Computed values

DFT-r2SCAN gives ordered CuS$_{0.5}$Se$_{0.5}$ (P3m1) a density of states N(E) averaged over approximately E$_F$ ± 0.4 eV of 0.319 states/eV per atom.

PBE+U predicts that Pb$_3$CoBa$_5$O$_{12}$ (Cm) has a formation energy from the elements of -2.21 eV atom⁻¹.

PBE+D3 gives trigonal Te (P3$_1$21) (-2% uniaxial deformation along [11-20]) a V/N of 33.5 Å³ per atom. Experimentally, unstrained Te (P3121) has a volume of 34.00 Å³/atom (diffraction).

SevenNet-0+D3(BJ) (machine-learned potential) gives HfZrGeTiO$_8$ (I-4) (in the unit cell of HfZrGeSiO$_8$) a C$_{44}$ of 55.61 GPa.

MACE-MPA-0 (machine-learned potential) gives Ba6SiGeO10 (I-42m) (+0.5% biaxial strain in the (110) plane) a V/N of 18.0 Å³ per atom.

PBE+D3(BJ) predicts that Mn4SeTe3 (P4mm) (remark: not the ground state) has a density of states N(E) averaged over approximately E$_F$ ± 0.2 eV of 0.728 states/eV per atom, a spin polarization near the Fermi level of 48.72 % and a max. atomic spin moment m$_s$ of 1.629 Bohr magnetons.

DFT-r2SCAN gives ordered ZnS$_{0.5}$Se$_{0.5}$ (P3m1) (biaxial ε$_∥$ = -0.8%, (0001) plane) a hole effective mass (harmonic mean over directions) of 0.399 m0, a strain energy per atom of 1.424 meV/atom and a mean in-plane stress (negative in compression) of -1.232 GPa.

DFT-PBEsol predicts that NaMoCs$_2$F$_6$ (Fm-3m) (biaxial ε$_∥$ = +1.2%, (111) plane) has a theoretical band gap E$_g$ of 1.93 eV.

RPBE predicts that PbGeSSe (Pmn21) (remark: doubtful: it includes the strain energy of another functional's geometry) has a formation energy from the elements of -0.31 eV atom⁻¹.

DFT-PBEsol gives ordered Ga$_{0.5}$Al$_{0.5}$Sb (P3m1) (+0.75% uniaxial deformation along [11-20]) a V/N of 29.0 Å³ per atom.

DFT-r2SCAN predicts that a sheet of ZrHfP$_2$ICl has a valence band maximum below the vacuum level of 5.80 eV.

DFT-HSE06 predicts that CdZnO2 (P3m1) has a theoretical lowest direct bandgap of 1.435 eV.

DFT-PBEsol gives 2H-SiC (from an initial WZ structure) an energy relative to the P63mc phase of 4.21 meV/atom.

DFT-PBE predicts that Li2BiNbO6 (Amm2) has a first-shell Nb bond distance (max.) of 2.004 Å.

SevenNet-l3i5 (machine-learned potential) gives Cd$_4$GeSiO$_8$ (P3m1) a bulk modulus B$_0$ of 94 GPa.

PBE+D3(BJ) gives Sr$_4$GeBr$_4$ (P-43m) (remark: doubtful: the gap is so narrow that the bands may be crossed or inverted) a theoretical band gap E$_g$ of 0.13 eV.

DFT-r2SCAN predicts that V$_2$Fe$_2$CoO$_8$ (Cmce) has a max. atomic spin moment m$_s$ of 3.730 Bohr magnetons.

PBE+U gives SnAu$_2$Gd$_2$ (P4/mbm) a max. atomic spin moment m$_s$ of 6.930 Bohr magnetons.

r²SCAN+D3(BJ) gives PF$_5$ (P6$_3$/mmc) a unit-cell edge length c of 5.936 Å, a crystallographic density D$_x$ of 2.811 g/cm^3, an average nearest-neighbor distance ⟨d$_{NN}$⟩ of 1.557 Å, a shortest center-to-vertex distance in the P coordination polyhedron of 1.537 Å and a first-shell P bond distance (max.) of 1.597 Å. Experiment gives it a = 5.563, c = 6.176 Å (hexagonal, frozen solid).

DFT (LDA) predicts that PdRu$_3$Li$_3$O$_8$ (R-3m) has a net magnetic moment μ of 0.20 μB per atom.

DFT-PBEsol predicts that InGaP2 (P3m1) (remark: without LO-TO splitting) has an ω$_{max}$(Γ) of 353 cm^-1. Measurements on InGaP2 (alloy, F-43m) find a highest zone-centre phonon of 372 cm⁻¹ (infrared transmission).

DFT-PBE gives TiMgO$_3$ (R3m) a lowest zone-center optical phonon frequency (negative if imaginary) of -84.45 cm^-1.

DFT-r2SCAN gives MoRu (P-6m2) (in the unit cell of RuIr) a density of states N(E) averaged over approximately E$_F$ ± 0.2 eV of 0.836 states/eV per atom and a Fermi velocity averaged over the Fermi surface of 5.427 10⁵ m/s.

DFT-HSE06 gives anatase-type ZrO$_2$ a theoretical lowest direct bandgap of 5.830 eV. Experimentally, ZrO2 (monoclinic, P21/c) has a smallest direct gap of 5.3 eV (electron energy loss spectroscopy).